PbCd2I3Cl3 in R3 | HSE | theoretical electronic band gap: 2.3 eV
MoSI in F-43m, start: r²SCAN | GW (G₀W₀@r2SCAN) | theoretical electronic band gap: 1.7 eV
Cu5Zn4Ga in C2/m | r²SCAN | theoretical electronic band gap: 0.0 eV
CsICl4 in C2/c, no. 15 | r2SCAN+rVV10 | theoretical electronic band gap: 2.6 eV
KLiCdSe2 in P3m1 | HSE | theoretical electronic band gap: 2.1 eV
Cs2Sn2O3 in C2/c, no. 15 | HSE | theoretical electronic band gap: 1.7 eV
SnO in Cmce, no. 64 | G0W0 with spin-orbit coupling | theoretical electronic band gap: 2.3 eV [measured: SnO (P4/nmm): band gap = 0.7 eV]
VPt3 in Pm-3m, no. 221 | r²SCAN | theoretical electronic band gap: 0.0 eV
RbAlSe2 in I-42d, no. 122 | GW (G₀W₀@r2SCAN) | theoretical electronic band gap: 4.5 eV
K2AgBi in P63/mmc, no. 194 | HSE | theoretical electronic band gap: 0.0 eV
AuGeAs2Te5 in P2/m, no. 10 | HSE | theoretical electronic band gap: 0.2 eV
LaTaON2 perovskite in Imma, no. 74 | HSE | theoretical electronic band gap: 1.4 eV [measured: LaTaON2 (perovskite): optical gap = 2.0 eV (powder, 298 K, diffuse reflectance onset)]
Rb3NaGe4 in Cc, no. 9 | HSE | theoretical electronic band gap: 1.4 eV
NaInSi2As4 in I-4 | r2SCAN+rVV10 | theoretical electronic band gap: 0.6 eV
ilmenite-type ZnGeO3 in R-3 | r²SCAN | theoretical electronic band gap: 3.2 eV
In3AsSe3 in R3m | HSE06+D3 | theoretical electronic band gap: 1.0 eV
Cs2BeH4 in C2/m, no. 12 | DD-r2SCANH with spin-orbit coupling | theoretical electronic band gap: 6.4 eV
DyHS in P-6m2, no. 187 | r²SCAN (remark: 4f levels left out) | theoretical electronic band gap: 2.1 eV
NaSi2N3 in Imm2, no. 44 | HSE | theoretical electronic band gap: 4.2 eV
Sn(BF4)F in P-1 | HSE | theoretical electronic band gap: 6.1 eV
BaTeO3 in R3m, no. 160 | HSE | theoretical electronic band gap: 2.2 eV [measured: BaTeO3 (P21/m): optical gap = 3.8 eV (from a Tauc plot for direct transitions, at an unstated temperature, by diffuse reflectance, on a powder)]
RbNbO2 in P63/mmc, no. 194 | HSE | theoretical electronic band gap: 1.5 eV
Cd5Te4Cl2 in C2 | G0W0 with spin-orbit coupling | theoretical electronic band gap: 1.8 eV
(PCl4)(TeCl5) in P4/n, no. 85 | HSE | theoretical electronic band gap: 2.3 eV